First-principles data

| Crystal | Symmetry | Case | experiment | Theory | Result |
|---|---|---|---|---|---|
| hexagonal VNaSeS | P-6m2 | - | - | LDA | polycrystalline shear modulus in the Voigt-Reuss-Hill approximation 51.76 GPa; E_Hill 127.7 GPa; elastic modulus C11 160.8 GPa; elastic modulus C12 47.17 GPa; elastic modulus C13 39.13 GPa |
| LiAuTe | Fddd | - | - | MACE-MPA-0 (machine-learned potential) | polycrystalline shear modulus in the Voigt-Reuss-Hill approximation 7.12 GPa; E_Hill 19.59 GPa; Voigt-Reuss-Hill Poisson ratio ν_VRH 0.376; polycrystalline longitudinal sound velocity 2.287 km/s; transverse wave speed cT in a polycrystalline solid 1.020 km/s; Debye temperature from elastic constants 114.5 K |
| monoclinic Ni3PtFe4 | C2/m | - | - | EAM (force field) | polycrystalline shear modulus in the Voigt-Reuss-Hill approximation 49.97 GPa; E_Hill 135.6 GPa |
| cubic CdNa2Si | F-43m | - | - | GGA-PBE | polycrystalline shear modulus in the Voigt-Reuss-Hill approximation 14.83 GPa; E_Hill 38.65 GPa; elastic modulus C11 50.39 GPa; elastic modulus C12 23.94 GPa; elastic modulus C44 16.00 GPa; Voigt-Reuss-Hill Poisson ratio ν_VRH 0.303 |
| 3C-carborundum | F-43m | - | shear modulus 168.3 GPa (β, cubic), Young's modulus 448 GPa, Poisson's ratio 0.21 (CVD, 99.9995% pure), microindentation hardness 25.5 GPa (β), longitudinal speed of sound 11.2 km/s (cubic) | Tersoff (force field) | polycrystalline shear modulus in the Voigt-Reuss-Hill approximation 181.4 GPa; E_Hill 428.6 GPa; E − E(P63mc) 0.00 meV per atom; Voigt-Reuss-Hill Poisson ratio ν_VRH 0.181; Vickers hardness (empirical model) 27.39 GPa; polycrystalline longitudinal sound velocity 12.04 km/s |
| trigonal Te | P3121 | - | shear modulus 16.7 GPa (polycrystal, 298 K), Young's modulus 41 GPa, C11 34.4 GPa (trigonal, single crystal, 298 K), C12 9 GPa (single crystal, 293 K, ultrasonic), C13 24.9 GPa (trigonal, single crystal, 298 K) | GGA-PBE | polycrystalline shear modulus in the Voigt-Reuss-Hill approximation 15.36 GPa; E_Hill 37.27 GPa; elastic modulus C11 30.21 GPa; elastic modulus C12 7.04 GPa; elastic modulus C13 20.69 GPa |
| hexagonal SnIn2CdO6 | P-6m2 | - | - | MACE-MPA-0 (machine-learned potential) | polycrystalline shear modulus in the Voigt-Reuss-Hill approximation 16.81 GPa; E_Hill 47.56 GPa; elastic modulus C11 184.3 GPa; elastic modulus C12 175.0 GPa; elastic modulus C13 60.64 GPa; elastic modulus C33 71.17 GPa |
| tetragonal V2Se8I | I422 | - | - | PET-OMat-S (machine-learned potential) | polycrystalline shear modulus in the Voigt-Reuss-Hill approximation 5.59 GPa; E_Hill 14.65 GPa; elastic modulus C11 16.58 GPa; elastic modulus C12 8.86 GPa; elastic modulus C13 4.23 GPa; elastic modulus C33 60.03 GPa |
| wurtzite SiGe | P63mc | - | - | PET-MAD-S 1.6 (machine-learned potential) | polycrystalline shear modulus in the Voigt-Reuss-Hill approximation 49.00 GPa; E_Hill 122.1 GPa; E − E(I-4m2) 22.62 meV per atom; Voigt-Reuss-Hill Poisson ratio ν_VRH 0.246; Vickers hardness (empirical model) 7.400 GPa; polycrystalline longitudinal sound velocity 6.104 km/s |
| chalcopyrite SnMgAs2 | I-42d | - | - | PET-OMAD-S (machine-learned potential) | polycrystalline shear modulus in the Voigt-Reuss-Hill approximation 20.43 GPa; E_Hill 53.78 GPa; elastic modulus C11 65.90 GPa; elastic modulus C12 40.12 GPa; elastic modulus C13 40.43 GPa; elastic modulus C33 65.82 GPa |
| trigonal SnHgNi2 | P-3m1 | - | - | PET-OMat-S (machine-learned potential) | polycrystalline shear modulus in the Voigt-Reuss-Hill approximation 39.43 GPa; E_Hill 105.5 GPa; energy relative to the P-6m2 ordering 23.90 meV per atom |
| spinel magnesium gallium oxide | Fd-3m | - | - | MACE-MPA-0 (machine-learned potential) | polycrystalline shear modulus in the Voigt-Reuss-Hill approximation 72.90 GPa; E_Hill 189.8 GPa; E − E(Imma) 6.51 meV per atom; Voigt-Reuss-Hill Poisson ratio ν_VRH 0.302; polycrystalline longitudinal sound velocity 7.146 km/s; transverse wave speed cT in a polycrystalline solid 3.809 km/s |
| cubic trilithium bismuthide | - | - | - | LDA | polycrystalline shear modulus in the Voigt-Reuss-Hill approximation 25.14 GPa; E_Hill 60.16 GPa; elastic modulus C11 45.74 GPa; elastic modulus C12 26.69 GPa; elastic modulus C44 47.01 GPa |
| tetragonal NbVC2 | P4/mmm | with the lattice vectors of ZrNbC2 | - | PET-OMAD-S (machine-learned potential) | polycrystalline shear modulus in the Voigt-Reuss-Hill approximation 105.6 GPa; E_Hill 256.6 GPa; elastic modulus C11 305.0 GPa; elastic modulus C12 52.49 GPa; elastic modulus C13 90.57 GPa; elastic modulus C33 274.1 GPa |
| stannite CZGSe | I-42m | - | - | PBE+D3 | polycrystalline shear modulus in the Voigt-Reuss-Hill approximation 22.97 GPa; E_Hill 62.00 GPa; elastic modulus C11 86.37 GPa; elastic modulus C12 58.10 GPa; elastic modulus C13 60.81 GPa; elastic modulus C33 85.77 GPa |
| InB5P6 | Cm | - | - | PET-OMAD-S (machine-learned potential) | polycrystalline shear modulus in the Voigt-Reuss-Hill approximation 96.46 GPa; E_Hill 234.2 GPa |
| trigonal SnCd2S3 | P-3m1 | - | - | GGA-PBEsol | polycrystalline shear modulus in the Voigt-Reuss-Hill approximation 30.90 GPa; E_Hill 81.59 GPa; elastic modulus C11 116.3 GPa; elastic modulus C12 55.48 GPa; elastic modulus C13 57.56 GPa; elastic modulus C33 107.0 GPa |
| trigonal HgCdMgTe3 | P3m1 | - | - | PET-MAD-S 1.6 (machine-learned potential) | polycrystalline shear modulus in the Voigt-Reuss-Hill approximation 9.66 GPa; E_Hill 26.67 GPa; elastic modulus C11 54.60 GPa; elastic modulus C12 30.27 GPa; elastic modulus C13 26.08 GPa; elastic modulus C33 60.83 GPa |
| orthorhombic SnZrSi2O8 | Immm | - | - | SevenNet-0 (machine-learned potential) | polycrystalline shear modulus in the Voigt-Reuss-Hill approximation 117.5 GPa; E_Hill 301.2 GPa |
| rock-salt PbSe | Fm-3m | - | shear modulus 25.9 GPa (clausthalite), Young's modulus 66.9 GPa (clausthalite), C11 123.7 GPa (300 K), C12 19.7 GPa (rock salt, 77.4 K), C44 15.9 GPa (rock salt, 298 K), Poisson's ratio 0.29 (300 K, ultrasonic pulse-echo) | GGA-PBEsol | polycrystalline shear modulus in the Voigt-Reuss-Hill approximation 30.52 GPa; E_Hill 77.07 GPa; elastic modulus C11 139.7 GPa; elastic modulus C12 11.33 GPa; elastic modulus C44 17.60 GPa; Voigt-Reuss-Hill Poisson ratio ν_VRH 0.263 |
| hexagonal In3Co | P63/mmc | - | - | GGA-PBEsol | polycrystalline shear modulus in the Voigt-Reuss-Hill approximation 5.44 GPa; E_Hill 15.74 GPa; elastic modulus C11 46.39 GPa; elastic modulus C12 44.67 GPa; elastic modulus C13 41.31 GPa; elastic modulus C33 145.5 GPa |
| monoclinic Al2CuTi3 | P2/m | - | - | EAM (force field) | polycrystalline shear modulus in the Voigt-Reuss-Hill approximation 32.32 GPa; E_Hill 87.49 GPa |
| rhombohedral BeCdSSe | R3m | - | - | PET-OMat-S (machine-learned potential) | polycrystalline shear modulus in the Voigt-Reuss-Hill approximation 25.14 GPa; E_Hill 65.75 GPa; elastic modulus C11 78.11 GPa; elastic modulus C12 40.02 GPa; elastic modulus C13 36.59 GPa; elastic modulus C33 145.3 GPa |
| rhombohedral SiGe9 | R3m | - | - | SevenNet-0 (machine-learned potential) | polycrystalline shear modulus in the Voigt-Reuss-Hill approximation 15.89 GPa; E_Hill 43.05 GPa; elastic modulus C11 71.32 GPa; elastic modulus C12 38.95 GPa; elastic modulus C13 38.44 GPa; elastic modulus C33 68.96 GPa |